DFT results

When ordered SnS1.75Te0.25 (space group No. 156) (biaxially strained by +3% in the (0001) plane, cell otherwise fixed) is calculated with PBE+D3(BJ), the electronic density of states near the Fermi level (within about 0.4 eV) is 0.147 states/eV per atom, the strain energy per atom is 17.38 meV per atom and the mean biaxial stress (tension positive) is 3.790 GPa.
When NbW3S3Se5 (space group Pm) (+3.6% biaxial strain in the (001) plane, other dimensions held) is calculated with LDA, the electronic density of states near the Fermi level (within about 0.4 eV) is 0.240 states/eV per atom.
We ran WC on Ni8CoFe2Mn (space group No. 99) and found that its electronic density of states near the Fermi level (within about 0.4 eV) is 0.840 states/eV per atom, its near-EF spin polarization is -39.67 % and its largest atomic spin magnetic moment is 3.212 Bohr magnetons.
We ran GGA-PBE on LaPbAlNbO6 (space group I-4m2) (remark: doubtful) and found that its electronic density of states near the Fermi level (within about 0.4 eV) is 0.399 states/eV per atom.
We ran r2SCAN+rVV10 on Ta3NbCo8 (space group R3m) (+3% biaxial strain in the (0001) plane) and found that its electronic density of states near the Fermi level (within about 0.4 eV) is 1.062 states/eV per atom, its near-EF spin polarization is -1.90 % and its largest atomic spin magnetic moment is 1.574 Bohr magnetons.
When Mn2Hf (space group No. 194) (biaxial ε∥ = +2%, (11-20) plane) is calculated with PW91, the electronic density of states near the Fermi level (within about 0.4 eV) is 1.225 states/eV per atom.
We ran LDA on Sr3Fe2O5Br2 (space group I4/mmm) (+1.5% uniaxial strain along [001]) and found that its electronic density of states near the Fermi level (within about 0.4 eV) is 0.358 states/eV per atom, its near-EF spin polarization is -25.99 % and its largest atomic spin magnetic moment is 3.187 Bohr magnetons. As measured, Sr3Fe2O5Br2 (I4/mmm) has an ordered moment of 4.07 μB (for Fe, at 2 K, by neutron diffraction, on a powder).
We ran GGA-PBEsol on Ba2SmCu3O7 (space group Pmmm) (+2.4% biaxial strain in the (001) plane, other dimensions held) and found that its electronic density of states near the Fermi level (within about 0.4 eV) is 0.725 states/eV per atom, its near-EF spin polarization is 52.44 % and its mean biaxial stress (tension positive) is 7.633 GPa.